Computed values

According to r²SCAN, SnAuBa (P6₃/mmc, No. 194) (remark: doubtful: it includes the strain energy of another functional's geometry) has an energy per atom referenced to the P-6m2 structure of 5.28 meV/atom.
At the PET-OMAD-S (machine-learned potential) level, Hg₃Mg₄Se₃Te₄ (R3m, No. 160) shows a lowest optical phonon frequency at Γ (imaginary shown as negative) of 10.48 cm-1.
At the HSE level, Nb5Fe4Au (P4/mmm) (remark: doubtful) shows a total magnetic moment per atom of 0.55 μB/atom.
Experimentally, BaNbO3 (Pm-3m) at ambient pressure has a volume of 13.18 Å³/atom (diffraction). According to GGA-PBEsol, cubic perovskite BaNbO3 (Pm-3m) (at 6 GPa) has an atomic volume of 13.2 Å³/atom.
According to optB88-vdW, Bi₂Ga₂Au₅Ag (P3m1, No. 156) has a density of states within about 0.2 eV of the Fermi energy of 0.382 states/eV per atom.
Measurements on Ga0.5In0.5Sb (alloy, F-43m) find a band gap of 0.34 eV. According to GGA-PBEsol, GaInSb₂ (P4/mmm, No. 123) has a theoretical VBM–CBM gap of 0.00 eV.
According to HSE, InAlLa₂O₆ (R-3, No. 148) (at the lattice parameters of La₂ScAlO₆) has a theoretical minimum direct band gap of 6.423 eV and a median energy of optical transitions of 10.67 eV.
According to GGA-PBEsol, Cd₂AuPtLa (P4/nmm, No. 129) has a density of states within about 0.2 eV of the Fermi energy of 0.401 states/eV per atom.
According to HSE, Be₄KAs₃ (P4/mmm, No. 123) has an atomic volume of 17.4 Å³/atom.
According to SevenNet-0 (machine-learned potential), Ga₂Ag₇ (P-3m1, No. 164) (-1% uniaxial strain parallel to [0001]) has an energy difference ΔE with respect to the unstrained lattice of 0.336 meV/atom and a stress along the uniaxial loading direction (positive for tension) of -0.631 GPa.
Experiment gives unstrained Ni0.5Pt0.5 (alloy, Fm-3m) an ordered moment of 0.28 μB (for Ni, magnetic diffuse neutron scattering). At the r²SCAN+SOC level, L10 PtNi (biaxially strained by -1.2% in the (100) plane) shows a density of states within about 0.2 eV of the Fermi energy of 0.997 states/eV per atom, a maximum site-projected spin moment of 0.845 Bohr magnetons and a largest magnitude of the atomic orbital moment μ_L of 0.064 Bohr magnetons.
At the PBEsol+SOC level, NiPrSi (P4/nmm, No. 129) shows a total magnetic moment per atom of 0.78 μB/atom.
At the HSE level, TaLi₇O₆ (R3, No. 146) (+1.5% shear deformation between [0001] and [11-20]) shows a theoretical minimum direct band gap of 6.356 eV, a median energy of optical transitions of 11.31 eV, an energy difference ΔE with respect to the unstrained lattice of 0.535 meV/atom and a shear stress σ_s of 1.234 GPa.
According to r²SCAN, AgAl₅SeS₇ (R3m, No. 160) has an atomic volume of 18.9 Å³/atom.
According to LDA, orthorhombic SiS2 (Ibam) (-1% uniaxial strain along [001]) has a theoretical minimum direct band gap of 3.104 eV.
At the BEEF-vdW level, Pd (Im-3m) shows a density of states within about 0.2 eV of the Fermi energy of 1.409 states/eV per atom and a mean magnitude of the group velocity on the Fermi surface of 4.276 10⁵ m/s.
According to r²SCAN+SOC, Ta2VMo5 (I4/mmm) has a density of states within about 0.2 eV of the Fermi energy of 0.504 states/eV per atom.
According to HSE, CsCl-type CsBr (Pm-3m) (-2.4% biaxial strain in the (110) plane, other dimensions held) has an average distance from each atom to its closest neighbor of 3.685 Å, a distance from cesium to the closest atom in its first coordination shell of 3.685 Å and a d_max from Cs to its first coordination shell of 3.746 Å.
At the N12 level, a 2D form of NpSO₅ (+2.4% in-plane biaxial strain) shows a total magnetic moment per atom of 0.14 μB/atom.
According to r²SCAN, NiIr₂Si₂ (P3m1, No. 156) has an atomic volume of 14.9 Å³/atom.
According to r²SCAN, In₄NP₂Sb (Pm, No. 6) has a density of 5.461 g cm⁻³, an average distance from each atom to its closest neighbor of 2.408 Å, a lattice parameter along the a axis of 7.170 Å, a b lattice parameter of 4.079 Å, a c-axis length of 7.258 Å and a β (conventional cell) of 109.8 °.
At the r²SCAN level, Al₃Cu₂Zn (P4/mmm, No. 123) shows a density of states within about 0.2 eV of the Fermi energy of 0.270 states/eV per atom.
According to rev-vdW-DF2, GaTlSSe (P3m1, No. 156) (+1.5% uniaxial strain parallel to [1-100]) has an atomic volume of 26.1 Å³/atom.
At the GGA-PBEsol level, Ag₂AuMg₃ (P4/mmm, No. 123) shows a density of states within about 0.2 eV of the Fermi energy of 0.289 states/eV per atom.